PBE+D3(BJ) predicts that ordered SnMoSe<sub>3.5</sub>Te<sub>0.5</sub> (#6) has an avg. NN distance at the Sn site (6 neighbors) of 2.810 Å. GGA-PBE gives lithium phosphide (#191) a static dielectric constant κ of 8.0. rSCAN predicts that PtPdSi<sub>2</sub> (#31) (biaxially strained by +3% in the (001) plane) has a N(E) within ~0.2 eV of E<sub>F</sub> of 0.227 states/eV per atom. r²SCAN predicts that SrPbSnTiO6 (I-4) (+1.5% biaxial strain in the (100) plane) has a directionally averaged hole effective mass (harmonic mean) of 1.169 m₀. When Ni3Ga (Pm-3m) is measured, the saturation moment per atom is 0.029 μB (doped with 0.1 at.% Fe; printed per Fe atom, magnetization). GGA-PBE predicts that Ni3Ga (Pm-3m) has a net magnetization of 0.18 μ_B/atom. GGA-PBE gives NaSb (P4/mmm) (on the lattice of NaPb) a N(E) within ~0.2 eV of E<sub>F</sub> of 0.398 states/eV per atom and a mean carrier speed at the Fermi energy of 10.25 10⁵ m/s. r²SCAN predicts that InCdScO<sub>4</sub> (#74) (-1.5% strain applied along the [100] axis) has a CBM effective mass of 0.29 m₀. PBE+D3(BJ) predicts that beta-InSe (P63/mmc) (-0.8% biaxial strain in the (0001) plane) has an out-of-plane strain ε<sub>⊥</sub> for the (0001) orientation of 0.503 %. SevenNet-l3i5+D3(BJ) (machine-learned potential) gives Ga<sub>4</sub>PN<sub>3</sub> (#215) a mean atomic volume of 13.1 Å³ per atom. WC gives anti-NiAs-type niobium nitride (remark: doubtful: it includes the strain energy of another functional's geometry) an E − E<sub>rocksalt</sub> of -166.4 meV/atom. GFN1-xTB (tight binding) predicts that B<sub>2</sub>NP (#187) (remark: doubtful: it relaxed to a cell whose proportions differ from the given one's by over 8%; without LO-TO splitting) has a highest optical phonon frequency at Γ of 1352 cm^-1. GGA-PBEsol gives LiCdPO4 (Pnma) a CBM effective mass of 0.45 m₀. As measured, unstrained Cs2SnCl6 (Fm-3m) has a volume of 30.97 Å³/atom (diffraction). GGA-PBE gives vacancy-ordered double perovskite cesium hexachlorostannate (biaxially strained by -1% in the (001) plane) a mean atomic volume of 34.0 Å³ per atom. LDA gives Pb2HgTe3 (Immm) an E<sub>form</sub> of -0.24 eV atom⁻¹. LDA predicts that Fe<sub>2</sub>WB<sub>3</sub> (#63) has a N(E) within ~0.4 eV of E<sub>F</sub> of 0.758 states/eV per atom. PW91 gives FeAl<sub>3</sub>Co<sub>4</sub> (#229) a N(E) within ~0.2 eV of E<sub>F</sub> of 0.379 states/eV per atom, a near-E<sub>F</sub> spin polarization of 91.32 % and a maximum spin magnetic moment on a single atom of 2.680 μ_B. rSCAN gives YSc2InN4 (Pmm2) (+2% biaxial strain in the (001) plane) a directionally averaged hole effective mass (harmonic mean) of 0.386 m₀, a strain energy E<sub>s</sub> of 12.38 meV/atom and a mean in-plane normal stress in the tension-positive convention of 8.025 GPa. MACE-MPA-0 (machine-learned potential) predicts that InLi<sub>3</sub>F<sub>6</sub> (#225) has a mean atomic volume of 13.6 Å³ per atom. PET-OMat-S (machine-learned potential) predicts that MoCrB<sub>8</sub> (#12) (biaxially strained by +3% in the (010) plane) has a strain energy E<sub>s</sub> of 30.50 meV/atom and a mean in-plane normal stress in the tension-positive convention of 19.32 GPa. GGA-PBEsol predicts that Hg2TeS (P4/mmm) (at 1 GPa) has a N(E) within ~0.2 eV of E<sub>F</sub> of 0.449 states/eV per atom and a mean carrier speed at the Fermi energy of 7.188 10⁵ m/s. r²SCAN predicts that Fe2Co3Pt3 (P4mm) (+1% uniaxial strain along [100]) has a net magnetization of 1.57 μ_B/atom. As measured, unstrained Nb2Se3 (P21/m) has a volume of 20.02 Å³/atom (diffraction). GGA-PBE predicts that Nb2Se3 (P21/m) (-0.5% biaxial strain in the (001) plane) has a mean atomic volume of 20.4 Å³ per atom. GGA-PBEsol predicts that lithium metatitanate (#71) (shear strain of +2.25% between the [001] and [100] directions) has a strain energy E<sub>s</sub> of 0.548 meV/atom and a shear stress τ of 0.908 GPa. SevenNet-l3i5 (machine-learned potential) gives Nb<sub>2</sub>BiKO<sub>6</sub> (#123) a single-crystal elastic constant C44 of 12.01 GPa. r2SCAN+rVV10 gives Na<sub>2</sub>K<sub>2</sub>OI<sub>2</sub> (#139) an E<sub>form</sub> of -1.54 eV atom⁻¹. GGA-PBE predicts that Au2O3 (Fdd2) has a VRH shear modulus G of 40.15 GPa, a modulus of elasticity (Hill average) of 103.7 GPa, a Poisson's ratio (Voigt–Reuss–Hill average) of 0.292, an isotropic aggregate V<sub>P</sub> of 3.599 km/s, a polycrystalline transverse sound velocity of 1.952 km/s and an elastic Debye temperature θ<sub>D</sub> of 269.5 K. PBE+D3(BJ) predicts that Sb<sub>2</sub>Se<sub>2</sub>Te (#166) (biaxially strained by -1% in the (0001) plane) has a frequency of the lowest Γ-point optical mode (negative values denote imaginary frequencies) of 58.35 cm^-1. Stillinger-Weber (force field) gives ordered Hg<sub>0.8</sub>Zn<sub>0.2</sub>Se (#160) ((0001) in-plane biaxial strain of +1%, no out-of-plane cell relaxation) a strain energy E<sub>s</sub> of 2.123 meV/atom and a mean in-plane normal stress in the tension-positive convention of 1.248 GPa. PBE+D3(BJ) gives SnTiS<sub>3</sub>Se (#156) (biaxially strained by +2.4% in the (0001) plane) an a-axis lattice constant of 3.644 Å, a unit cell dimension c of 11.36 Å, a mass per unit volume of 4.344 g/cm3, a mean NN distance of 2.537 Å, a min. Se–1NN distance of 2.609 Å and a distance from selenium to the furthest atom in its first coordination sphere of 2.609 Å. GGA-PBE predicts that ordered Hf<sub>0.25</sub>Zr<sub>0.25</sub>Ti<sub>0.5</sub>O<sub>2</sub> (#21) (biaxially strained by +3% in the (001) plane) (remark: doubtful) has a directionally averaged hole effective mass (harmonic mean) of 3.522 m₀. rigid-ion Morse (force field) gives Ca2ZrTiO6 (P4/mmm) a mean atomic volume of 12.8 Å³ per atom. MACE-MPA-0 (machine-learned potential) gives Cu<sub>7</sub>Ag<sub>2</sub>NiPt<sub>2</sub> (#47) (at p = 4 GPa) a mean atomic volume of 13.2 Å³ per atom.